compound & space group & case & theory & remark & result & experiment \\
\hline
Ge2H6O2Se & Cmcm & - & PBEsol+D3(BJ) & - & electron band mass 0.93 m_0 & - \\
BaPdGa6 & P4/mmm & - & PBEsol & - & ΔE_f -0.50 eV atom⁻¹ & - \\
VFePdNi & P2/m & - & PBEsol & - & bulk modulus K 204 GPa & - \\
Ca3CuN2O & P4/mmm & +1% uniaxial strain parallel to [001] & HSE12s & - & calculated electronic band gap 0.00 eV & - \\
Cs2MnF4 & I4/mmm & - & HISS & not the ground state & magnetic moment 0.71 μ_B/atom & - \\
Y3C & R-3m & - & OFR2 & - & density of states N(E) averaged over approximately E_F ± 0.2 eV 1.130 states/eV per atom; avg. Fermi velocity v_F 1.777 10⁵ m/s & - \\
W3S2Se4 & P3m1 & +1% uniaxial strain parallel to [11-20] & HSE06+D3 & - & electron band mass 0.36 m_0 & - \\
CaMg5Se6 & C2/m & +1.6% equibiaxial strain in (100) & GLLB-SC & - & electron band mass 0.39 m_0 & - \\
CoCuAl2 & I4/mmm & -1% uniaxial strain parallel to [110] & r²SCAN & - & average Poisson strain 0.373 % & - \\
KBaBi & F-43m & - & PBEsol & doubtful & static dielectric constant κ 10.3 & - \\
Na2Sn3GeTe6 & C2/m & - & PET-OMAD-S (machine-learned potential) & - & modulus of rigidity (Hill average) 17.83 GPa; polycrystalline Young's modulus (Hill) 45.89 GPa; Poisson's ratio (Voigt–Reuss–Hill average) 0.287; polycrystalline longitudinal sound velocity 3.177 km/s; aggregate shear-wave velocity V_S 1.737 km/s; elastic Debye temperature θ_D 187.6 K & - \\
MoNi7 & Fm-3m & - & PBEsol+DMFT & - & largest long-lived d-shell local moment in the paramagnetic state 0.422 μB; highest instantaneous on-site magnetic moment of the d electrons 1.797 μB; mass enhancement m*/m 1.810 & - \\
RbAgC2 & P42/mmc & - & PBEsol & doubtful & hole effective mass (harmonic mean over directions) 1.084 m_0 & - \\
TaNiGa & Cmcm & -2% equibiaxial strain in (010) & MACE-MPA-0 (machine-learned potential) & - & total energy per atom referenced to zero strain 6.554 meV atom⁻¹; average of the two in-plane principal stresses (tension taken as positive) -3.790 GPa & - \\
Ta5Ag3 & Cmm2 & - & PET-MAD-S 1.6 (machine-learned potential) & without LO-TO splitting & highest optical phonon frequency at Γ 172 cm⁻¹ & - \\
PtCoO2 & R-3m & -3% uniaxial strain along [1-100] & MACE-MPA-0 (machine-learned potential) & - & total energy per atom referenced to zero strain 4.924 meV atom⁻¹; uniaxial stress σ (positive in tension) -5.196 GPa & - \\
Ir5Ni & Pm & at 4 gigapascals & r²SCAN & - & density of states N(E) averaged over approximately E_F ± 0.2 eV 1.260 states/eV per atom & - \\
rosiaite-type MnSb2O6 & - & - & r²SCAN & - & maximum site-projected spin moment 4.591 μB & MnSb2O6 (P321): ordered moment 4.12 μB (for Mn, 6 K, neutron powder diffraction) \\
Pt2NiCu3 & C2/m & - & PBEsol & - & bulk modulus K 220 GPa & - \\
TiRh2Al & Fm-3m & at the lattice parameters of TiCo2Al & r2SCAN+SOC & - & calculated electronic band gap 0.00 eV & - \\
CsBiS2 & R3m & - & PET-OMat-S (machine-learned potential) & - & cell volume per atom 31.3 Å3/atom & - \\
Sr2SnP2 & Immm & - & PBEsol & - & ΔE_f -0.83 eV atom⁻¹ & - \\
Pb2Sn2SeS3 & Cmmm & +1% uniaxial strain along [001] & HSE06 & - & cell volume per atom 26.2 Å3/atom & - \\
HfPtGe & Pnma & +0.5% equibiaxial strain in (010) & r²SCAN & - & total energy per atom referenced to zero strain 0.758 meV atom⁻¹; average of the two in-plane principal stresses (tension taken as positive) 1.436 GPa & - \\
β-Cr2N & - & - & PBEsol+DMFT & - & largest long-lived d-shell local moment in the paramagnetic state 0.479 μB; highest instantaneous on-site magnetic moment of the d electrons 2.061 μB; mass enhancement m*/m 1.543 & - \\
PuB12 & Fm-3m & - & PBEsol+D3(BJ)-ATM & - & magnetic moment 0.32 μ_B/atom & - \\
C20H14F4O4 & P-1 & at 2 gigapascals & r2SCAN+D3(BJ) & - & a-axis length 3.747 Å; b-axis lattice constant 9.707 Å; unit cell dimension c 10.29 Å; ρ 1.782 g/cm3; average nearest-neighbor distance 1.173 Å; minimum distance from C to its nearest neighbors 1.075 Å & - \\
FeCoNi5 & Imm2 & - & EAM (force field) & - & bulk modulus K 170 GPa & - \\
W3Si2 & P4/mbm & - & optB86b-vdW & - & density of states N(E) averaged over approximately E_F ± 0.2 eV 0.503 states/eV per atom & - \\
brookite TiO2 & - & - & B3PW91 & - & calculated direct gap E_g,dir 4.057 eV & band gap 3.2 eV (brookite, direct) \\
PtHgF6 & R-3 & - & SevenNet-l3i5+D3(BJ) (machine-learned potential) & - & elastic stiffness c44 16.66 GPa; Poisson's ratio (Voigt–Reuss–Hill average) 0.371; polycrystalline longitudinal sound velocity 2.711 km/s; aggregate shear-wave velocity V_S 1.227 km/s; elastic Debye temperature θ_D 169.2 K & - \\
TaVIr6 & P-6m2 & - & PBEsol & - & density of states N(E) averaged over approximately E_F ± 0.2 eV 0.363 states/eV per atom & - \\